Calculated properties

Q: What does SevenNet-l3i5 (machine-learned potential) give for RhSbO₄ (space group P2₁/c)?
A: The lowest optical phonon at the zone centre (negative if imaginary) is 87.52 cm⁻¹.

Q: What does DFT-HSE06 give for a neutral Yb vacancy in cubic Laves phase YbFe2 (space group Fd-3m) (24-atom cell) (remark: doubtful)?
A: The density of states within about 0.4 eV of the Fermi level is 0.557 states/eV per atom.

Q: What does DFT-HSE06 give for the In_Mg defect (site 1 of 2) in beta-MgMoO₄ (on 1 of 4 sublattice sites)?
A: The calculated widest gap near the Fermi level is 3.762 eV, the calculated gap between filled and empty levels is 0.298 eV, the net spin moment of the cell is 1 μB and the largest spin moment on one atom is 0.414 μB.
As measured, MgMoO4 (C2/m) has an optical gap of 4.97 eV (the energy at which the edge's Urbach tails converge, from 100 to 500 K, by optical absorption, on a single crystal).

Task: estimate the PBEsol+DMFT result for the Pd_Co defect in CsCl-type CoSi (on 1 of 16 sublattice sites).
Answer: largest lasting moment of a d shell in the paramagnet 0.271 μB and largest instantaneous moment of a d shell 1.324 μB

Task: estimate the rVV10 result for a nanosheet of CrS₂ (space group R3m) (layer count 3).
Answer: cleavage energy 0.48 J/m2

Q: What does mBEEF give for a neutral N-on-B antisite in Ga3BN2As2 (space group Cm) (32-atom cell)?
A: The density of states within about 0.4 eV of the Fermi level is 0.090 states/eV per atom.

Q: What does SevenNet-0 (machine-learned potential) give for the V_Sb× defect in Nb₈RhCo₂Sb₄ (space group I4̄2m) (30-atom simulation cell, with respect to the elemental phases)?
A: The defect formation energy is 1.71 eV.

Q: What does HISS give for the (100) surface of Hf₅C₄N (space group C2/m) (14.1 Å slab)?
A: The calculated band gap is 0.00 eV.

Task: estimate the DFT-PBEsol result for the (101) surface of YPdAs₂ (space group P4/nmm) (11.1 Å slab).
Answer: work function 4.61 eV

Task: estimate the DFT-r2SCAN result for a neutral Ag vacancy in SrY2Ag2Al7 (space group C2/m) (36-atom cell, from the pure elements).
Answer: defect formation energy 0.99 eV

Task: estimate the DFT-PBEsol result for the (111) surface of Sc₃Sn (space group Pm3̄m) (7.7 Å slab).
Answer: density of states within about 0.2 eV of the Fermi level 1.736 states/eV per atom

Task: estimate the DFT-r2SCAN result for Cu₃AgSi₂Se₆ (space group P1).
Answer: density 5.290 g/cm³, mean distance to the nearest neighbour 2.342 Å, lattice constant a 6.796 Å, lattice constant b 6.803 Å, lattice constant c 6.888 Å and mean distance from Cu to its 4 nearest neighbours 2.410 Å

Task: estimate the DFT-r2SCAN result for YSc₂Pd₄Zn (space group R3̄m).
Answer: density of states within about 0.4 eV of the Fermi level 0.591 states/eV per atom

Q: What does EV93 give for the (112̄0) surface of YScCS (space group R3m) (5.3 Å slab)?
A: The ionization energy is 2.86 eV.

Task: estimate the DFT-HSE06 result for the Br_O defect in corundum-type V₂O₃ (space group R3̄c) (on 1 of 24 sublattice sites) (remark: doubtful: the cell isn't fully relaxed).
Answer: density of states within about 0.4 eV of the Fermi level 0.052 states/eV per atom, spin polarisation near the Fermi level 100 %, net spin moment of the cell 33 μB and largest spin moment on one atom 1.776 μB

Task: estimate the r2SCAN+SOC result for the Ti_Nb defect in NbWCo₄ (space group P3̄m1) (on 1 of 6 sublattice sites) (remark: doubtful: it includes the strain energy of another functional's geometry).
Answer: substitution energy -0.32 eV

Task: estimate the DFT-PBEsol result for a (001) film of MnAl2Ge (about 8 Å thick (on the ordered crystal's own axes), with Ga for the outermost Al).
Answer: density of states within about 0.2 eV of the Fermi level 0.808 states/eV per atom, spin polarisation near the Fermi level -54.61 % and largest spin moment on one atom 2.080 μB

Q: What does DFT-r2SCAN give for the (110) surface of La₅CS₄ (space group I4/m) (6.4 Å slab)?
A: The work function is 2.34 eV.

Q: What does HSE12s give for SrCaSi (space group F4̄3m)?
A: The calculated band gap is 0.84 eV.

Q: What does PET-OMat-S (machine-learned potential) give for V₄Fe₅Ga (space group P4/mmm)?
A: The energy of formation is -0.17 eV/atom.

Q: What does HSE06+SOC give for the Ni_Cu defect (site 2 of 2) in KCu₂NbSe₄ (space group Pm) (on 1 of 8 sublattice sites)?
A: The calculated widest gap near the Fermi level is 2.526 eV, the calculated gap between filled and empty levels is 2.526 eV, the net spin moment of the cell is 0.990 μB, the largest spin moment on one atom is 0.943 μB and the largest orbital moment on one atom, in size is 0.227 μB.

Task: estimate the DFT-r2SCAN result for Pa3As4 (space group I-43d).
Answer: density of states within about 0.4 eV of the Fermi level 1.681 states/eV per atom

Task: estimate the r2SCAN+rVV10 result for the Co_Al× defect (site 3 of 3) in Co₄PtAl₅ (space group P4/mmm) (40-atom supercell).
Answer: density of states within about 0.4 eV of the Fermi level 0.361 states/eV per atom, spin polarisation near the Fermi level 9.48 %, net spin moment of the cell 10.68 μB and largest spin moment on one atom 2.223 μB

Q: What does HISS+SOC give for the (110) surface of MgRhPdZn (space group F4̄3m) (4.3 Å slab)?
A: The calculated band gap is 0.00 eV.

Task: estimate the DFT-PBEsol result for the (110) surface of Zr₃Pd₅ (space group P4/mmm) (9.7 Å slab).
Answer: surface energy 1.62 J/m2

Task: estimate the DFT-r2SCAN result for the V_Ir× defect in Ir₂PdSi₂ (space group P4/mbm) (40-atom simulation cell, with respect to the elemental phases).
Answer: defect formation energy 1.17 eV

Q: What does optPBE-vdW give for a (110) film of Cu4Al (about 12 Å thick ({210} on the underlying cubic axes), with Ni for the outermost Cu)?
A: The density of states within about 0.2 eV of the Fermi level is 0.420 states/eV per atom.

Task: estimate the DFT-r2SCAN result for the Ru_Fe defect in hcp Fe (space group P6₃/mmc) (on 1 of 36 sublattice sites) (remark: doubtful).
Answer: net spin moment of the cell 90.11 μB

Q: What does HSEsol give for the (100) surface of LaPdSb₂ (space group P4/nmm) (4.5 Å slab)?
A: The density of states within about 0.2 eV of the Fermi level is 0.388 states/eV per atom.

Q: What does MACE-MPA-0 (machine-learned potential) give for AgCu₉ (space group Pmmm)?
A: The volume is 12.7 Å³/atom.

Q: What does r2SCAN+SOC give for the V_Pd× defect in Hf₂Pd (space group Fd3̄m) (24-atom supercell)?
A: The density of states within about 0.4 eV of the Fermi level is 0.991 states/eV per atom.

Q: What does SOGGA give for the Y_Hf defect (site 2 of 2) in Hf₂Pt₃Ni₃ (space group P6₃/mmc) (on 1 of 12 sublattice sites)?
A: The substitution energy is 0.66 eV.